Simulation summary

compound	space group	system	method	remark	result	expt.
Sr3ZrTi2O9	P4/mmm	-1% biaxial strain in the (110) plane	DFT (PBEsol)	-	E(ε) − E(0) 3.034 meV per atom; avg. in-plane stress (+ = tension) -3.637 GPa	-
ordered Ga0.75Al0.25N	P3m1, No. 156	-1% uniaxial strain along [0001]	DFT (PBE)	-	length of lattice vector a 3.201 angstrom; unit-cell edge length c 10.28 angstrom; density 5.316 g/cm3; average nearest-neighbor distance 1.938 angstrom; distance from nitrogen to the closest atom in its first coordination shell 1.897 angstrom; longest N bond length in the first coordination shell 1.973 angstrom	-
Nb6PtAu	Pm-3, No. 200	-2.4% biaxial strain in the (001) plane	MACE-MPA-0 (machine-learned potential)	-	E(ε) − E(0) 24.40 meV per atom; avg. in-plane stress (+ = tension) -9.846 GPa	-
ordered W0.25Mo0.75S2	Imm2, No. 44	+3.6% shear strain between [100] and [001]	PBE+D3(BJ)	-	direction-averaged hole mass m_h (harmonic mean) 0.706 m_e; E(ε) − E(0) 6.387 meV per atom; shear stress τ 3.275 GPa	-
Mn3Ir	P6_3/mmc, No. 194	+2.4% biaxial strain in the (10-10) plane, other dimensions held	DFT (PBE)	-	average DOS within approximately ±0.2 eV of the Fermi level 1.168 states/eV per atom; E(ε) − E(0) 28.01 meV per atom; avg. in-plane stress (+ = tension) 14.95 GPa	-
NbReTe4	P-6m2, No. 187	-	rev-vdW-DF2	-	V/N 25.9 Å3/atom	-
CoCu3	I4/mmm, No. 139	-	EAM (force field)	without LO-TO splitting	ω_max(Γ) 289 cm^-1	-
ordered Sn0.5Si0.5C	P-4m2, No. 115	-	MS2	-	calculated bandgap 1.24 eV	-
GaS	-	sheet	r2SCAN+D4	-	E_vac − E_CBM 3.41 eV	-
Ti2NbN3	C2/m, No. 12	-	PET-MAD-S 1.6 (machine-learned potential)	-	formation energy per atom -1.71 eV/atom	-
SiO2	C2/c	-	HSE06 hybrid DFT	-	calculated bandgap 7.61 eV	SiO2 (phase not stated): band gap = 9.0 eV (300 K)
ZnCdGaSc3O8	R3m, No. 160	-	MACE-MPA-0 (machine-learned potential)	without LO-TO splitting	ω_max(Γ) 635 cm^-1	-
GaSc5N6	P-6m2, No. 187	-1.5% uniaxial strain along [0001]	r2SCAN meta-GGA	-	direction-averaged hole mass m_h (harmonic mean) 0.344 m_e; E(ε) − E(0) 2.896 meV per atom; σ (uniaxial, tension positive) -4.630 GPa	-
WSi2	P6/mmm	-	DFT (PBEsol)	-	formation energy per atom 0.25 eV/atom	WSi2 (I4/mmm): formation enthalpy = -22.2 kcal/mol (298 K, listed as formation energy)
anatase HfO2	-	-	SCAN	doubtful: it includes the strain energy of another functional's geometry	total-energy difference E − E_Pbca 20.25 meV per atom	-
TiAl3	Pm-3m, No. 221	on the lattice of HfAl3	r2SCAN meta-GGA	-	compression modulus 84 GPa	unstrained TiAl3 (I4/mmm): bulk modulus = 97 GPa (ultrasonic pulse echo)